{"formula": "ordered Ta0.5Nb0.5Co5", "sg": "C2/m", "xc": "rVV10", "magnetic moment per atom [μ_B/atom]": 0.81}
{"formula": "Au2BrI", "sg": "P-421m", "case": "+0.5% uniaxial strain along [110]", "xc": "PET-MAD-S 1.6+D3(BJ) (machine-learned potential)", "remark": "without LO-TO splitting", "ω_max(Γ) [1/cm]": 229}
{"formula": "LiLuSeTe", "sg": "P3m1", "xc": "r2SCAN+rVV10", "computed VBM–CBM gap [eV]": 2.06}
{"formula": "Ir3Si", "sg": "P4/mmm", "xc": "HSE06", "atomic volume [Å³ per atom]": 13.5}
{"formula": "ordered In0.5Ga0.5As0.5P0.5", "sg": "P-4m2", "xc": "HISS", "lowest zone-center optical phonon frequency (negative if imaginary) [1/cm]": 58.88}
{"formula": "Cd2SeO", "sg": "P-4m2", "xc": "vdW-DF-cx", "atomic volume [Å³ per atom]": 21.1}
{"formula": "ScInO3", "sg": "Pna21", "xc": "PBEsol", "bulk elastic modulus [GPa]": 181}
{"formula": "Hf3TaN", "sg": "Pm-3m", "xc": "WC", "DOS within ~0.2 eV of EF [states/eV per atom]": 0.571}
{"formula": "AgAlSiS4", "sg": "I-4", "case": "-0.5% biaxial strain in the (001) plane", "xc": "PBEsol", "total (electronic + ionic) dielectric constant": 8.0}
{"formula": "ordered Hf0.5Zr0.5Br2.5Cl0.5", "sg": "Cm", "xc": "HSE06+D3(BJ)", "enthalpy of formation [eV atom⁻¹]": -1.76}
{"formula": "Sc3Au2Zn", "sg": "P4/mmm", "xc": "MS-PBEl", "atomic volume [Å³ per atom]": 19.3}
{"formula": "CuTi2Sb3", "sg": "P-4m2", "experiment": "volume 22.18 Å³/atom (diffraction)", "xc": "PET-OMAD-S (machine-learned potential)", "atomic volume [Å³ per atom]": 19.2}